Calculated properties

Ge2SiN4 in Imma, orthorhombic, -0.75% biaxial strain in the (001) plane
functional: PET-OMAD-S (machine-learned potential)
atomic volume: 9.3 A^3/atom

NbPd2 in Immm, orthorhombic
functional: SevenNet-l3i5 (machine-learned potential)
atomic volume: 16.1 A^3/atom

CaTl2I4 in C2/m, -2.4% uniaxial strain along [010]
functional: GGA-PBEsol
remark: doubtful
atomic volume: 40.3 A^3/atom

Si3C in P3m1, at 6 GPa
functional: Tersoff (force field)
atomic volume: 13.9 A^3/atom

rocksalt lead(II) selenide in Fm-3m, cubic, +2.4% biaxial strain in the (110) plane
functional: PET-OMAD-S (machine-learned potential)
atomic volume: 29.2 A^3/atom
lab value: unstrained PbSe (Fm-3m): volume = 28.71 Å³/atom (diffraction)

PtPd2 in Cmcm, orthorhombic
functional: HSE
atomic volume: 14.9 A^3/atom

CdGaAlSeS2Te in P1, triclinic
functional: HISS
atomic volume: 25.8 A^3/atom

Hf2ZrSe4S2 in Cm, monoclinic
functional: GGA-PBEsol
atomic volume: 23.8 A^3/atom

CaIn2TiO6 in R3, rhombohedral, at 3 GPa
functional: GGA-PBEsol
atomic volume: 12.1 A^3/atom

KH2N in P21/m, monoclinic
functional: PET-OMat-S (machine-learned potential)
atomic volume: 13.9 A^3/atom
lab value: volume = 13.86 Å³/atom (diffraction)

Ni4GaGe3 in Im-3m
functional: GGA-PBEsol
atomic volume: 12.3 A^3/atom

Mg3Nb2 in R-3m, rhombohedral
functional: HSE
atomic volume: 19.8 A^3/atom